We ran r2SCAN on ordered Mg₀.₅Zn₀.₅In₂O₄ (F-43m) (remark: doubtful) and found that its harmonic average of the effective mass of holes over crystal directions is 1.661 m₀.
We ran LDA (VWN) on ordered PbS₀.₅Se₀.₅ (P4/mmm) (remark: doubtful: it includes the strain energy of another functional's geometry) and found that its total-energy difference E − E_Amm2 is -36.99 meV/atom.
We ran PBEsol on LaScTa₂O₈ (Cm) (remark: doubtful) and found that its electron effective mass m* is 1.51 m₀.
When gamma-triphosphorus pentanitride (biaxially strained by -1.2% in the (001) plane) is calculated with revTPSS, the electron effective mass m* is 0.86 m₀.
When Li₈ZrO₆ (R-3) is calculated with PBEsol, the average volume per atom is 8.8 Å^3/atom.
When a sheet of TaMoO4 (+1.5% biaxial strain in its plane) is calculated with LDA+U, the density of states within about 0.2 eV of the Fermi energy is 0.274 states/eV per atom.
When MoCrN (P4/nmm) is calculated with MACE-MPA-0 (machine-learned potential), the E_f is -0.31 eV atom⁻¹.
We ran revTPSS on Pb₄As (I4/mmm) and found that its density of states within about 0.2 eV of the Fermi energy is 0.488 states/eV per atom.
When LiSrLaNb3O9 (P3m1) is calculated with SevenNet-0 (machine-learned potential), the average volume per atom is 13.5 Å^3/atom.
We ran PBE on rock-salt AgCl (Fm-3m) (-3% biaxial strain in the (110) plane) and found that its average volume per atom is 21.7 Å^3/atom. Experimentally, unstrained AgCl (Fm-3m) has a volume of 21.33 Å³/atom (diffraction).
When GeSi₂N₄ (P2₁/m) (biaxially strained by -0.5% in the (010) plane) is calculated with PET-OMat-S (machine-learned potential), the average volume per atom is 11.2 Å^3/atom.
We ran PBEsol on ordered InP₀.₅As₀.₅ (P-4m2) (remark: doubtful: the gap is so narrow that the bands may be crossed or inverted) and found that its computed lowest direct bandgap is 0.090 eV.
We ran PBE+U on Sr₃CoIrO₆ (C2/c) and found that its magnetization M is 0.18 Bohr magnetons per atom.
When SiC (silicon carbide) (R-3m) (under uniaxial strain of -0.8% in the [11-20] direction) is calculated with SevenNet-l3i5 (machine-learned potential) (remark: without LO-TO splitting), the ω_max(Γ) is 859 cm⁻¹. When unstrained SiC (3C (zinc blende), F-43m) is measured, the highest zone-centre phonon is 797.5 cm⁻¹ (292 K, FTIR reflectance).
When W₄VN₅ (I4/m) (pressurized to 1.5 GPa) is calculated with BLYP (remark: doubtful), the magnetization M is 0.22 Bohr magnetons per atom.
We ran HSE06 on CaAuAs (P63/mmc) and found that its computed Eg is 0.00 eV.
When DyPtBi (F-43m) (biaxially strained by -1% in the (001) plane) is calculated with r2SCAN (remark: doubtful: the cells may be in different spin or electronic states, so their differences needn't come from the stated change), the magnetization M is 1.60 Bohr magnetons per atom.
When ordered GeS₀.₅Te₀.₅ (Cm) (under uniaxial strain of +2.4% in the [100] direction) is calculated with rev-vdW-DF2 (remark: doubtful), the harmonic average of the effective mass of holes over crystal directions is 0.342 m₀.
When ordered ReSe₁.₅Te₀.₅ (P3m1) is calculated with PBE, the magnetization M is 0.05 Bohr magnetons per atom.
When Sr₂CrReO₆ (strontium chromium rhenium oxide) (Fm-3m) (biaxially strained by -1.2% in the (110) plane) is calculated with SevenNet-0 (machine-learned potential), the average volume per atom is 12.4 Å^3/atom.
We ran PBE on cubic strontium zirconate (Pm-3m) (pressurized to 5 GPa) and found that its unit cell dimension a is 4.130 angstrom, its density is 5.346 g/cm³, its avg. NN distance rNN is 2.236 angstrom, its minimum first-shell distance around O is 2.065 angstrom, its maximum first-shell bond length around oxygen is 2.065 angstrom and its ΔV/V is -3.023 %. Experimentally, SrZrO3 (cubic perovskite, Pm-3m) at ambient pressure has a = 4.154 Å and a density of 5.48 g/cm³ (pycnometry).
We ran r2SCAN on WRuIr₂O₈ (Cmmm) and found that its density of states within about 0.4 eV of the Fermi energy is 0.326 states/eV per atom.
When In2As2AlP5 (R3m) is calculated with GFN1-xTB (tight binding) (remark: without LO-TO splitting), the ω_max(Γ) is 438 cm⁻¹.
We ran r²SCAN+rVV10 on SnS (tin monosulfide) (P6₃mc) (remark: doubtful: it relaxed to a cell whose proportions differ from the given one's by over 8%; without LO-TO splitting) and found that its ω_max(Γ) is 303 cm⁻¹.
We ran PBEsol on PbAs₂O₆ (P-31m) and found that its average volume per atom is 12.8 Å^3/atom.
We ran revPBE on RuIr₂VO₈ (Cmm2) and found that its magnetization M is 0.06 Bohr magnetons per atom.
We ran PBEsol on ZnO (zinc oxide) (F-43m) (remark: doubtful) and found that its ε(0) is 11.3. Experimentally, ZnO (P63mc) has a static permittivity of 9.26.
We ran GFN1-xTB (tight binding) on SnSi₆Ge₇ (R3m) (under uniaxial strain of +1% in the [0001] direction) and found that its elastic strain energy is 0.842 meV/atom and its tension-positive uniaxial stress is 1.117 GPa.
We ran LDA on LaBe (Pm-3m) and found that its average volume per atom is 21.7 Å^3/atom.
When TaMo₅N₆ (C2/m) is calculated with PBEsol, the unit cell dimension a is 12.37 angstrom, the b-axis lattice constant is 2.845 angstrom, the unit-cell parameter c is 7.519 angstrom, the density is 10.37 g/cm³, the avg. NN distance rNN is 2.156 angstrom and the β (conventional cell) is 115.6 °.
When CoAl (Pmm2) (started as Pm) is calculated with r2SCAN, the density of states within about 0.2 eV of the Fermi energy is 0.499 states/eV per atom, the spin polarization near the Fermi level is -34.60 % and the maximum local spin moment is 1.682 Bohr magnetons.
We ran BLYP on HfZrCrN3 (P3m1) and found that its magnetization M is 0.00 Bohr magnetons per atom.